Within GGA-PBEsol, Ge2PbSiN4O2 (space group P1, No. 1) is found to have a volume of 14.7 Å³ per atom.
Within PBE+D3(BJ), Bi3SbTe6 (space group Cm, No. 8) is found to have a volume of 32.9 Å³ per atom.
Si4C2SnGe (space group I-4) was studied in r²SCAN+D3(BJ), where its volume equals 15.8 Å³ per atom.
jacobsite (Fe2MnO4) was studied in GGA-PBE (remark: not the ground state; doubtful), where its volume equals 10.9 Å³ per atom. As measured, Fe2MnO4 (Fd-3m) has a volume of 10.96 Å³/atom (diffraction).
S (space group Pm-3m, No. 221) was studied in GGA-PBE, where its volume equals 17.1 Å³ per atom. In the lab, S (Fddd) shows a volume of 25.52 Å³/atom (diffraction).
Within PET-OMat-S (machine-learned potential), beta-MoB2 (space group R-3m, No. 166) is found to have a volume of 9.2 Å³ per atom. When MoB2 (P6/mmm) is measured, the volume is 8.14 Å³/atom (diffraction).
Within DFT-LDA, chalcopyrite CuGaS2 (space group I-42d, No. 122) is found to have a volume of 17.9 Å³ per atom. Experiment gives it a volume of 18.72 Å³/atom (diffraction).
lonsdaleite (C) was studied in GGA-PBEsol, where its volume equals 5.6 Å³ per atom. As measured, it has a volume of 5.66 Å³/atom (diffraction).
ordered GaP0.5As0.5 (space group Pmc21, No. 26) was studied in GFN1-xTB (tight binding), where its volume equals 23.2 Å³ per atom.
SiGe5N8 (space group R-3m) was studied in PET-OMat-S+D3(BJ) (machine-learned potential), where its volume equals 9.7 Å³ per atom.
NiIr3 (space group Pm-3m, No. 221) was studied in GGA-PBEsol, where its volume equals 13.4 Å³ per atom.
Pd6Te5Se (space group R32, No. 155) was studied in PET-OMat-S (machine-learned potential), where its volume equals 21.5 Å³ per atom.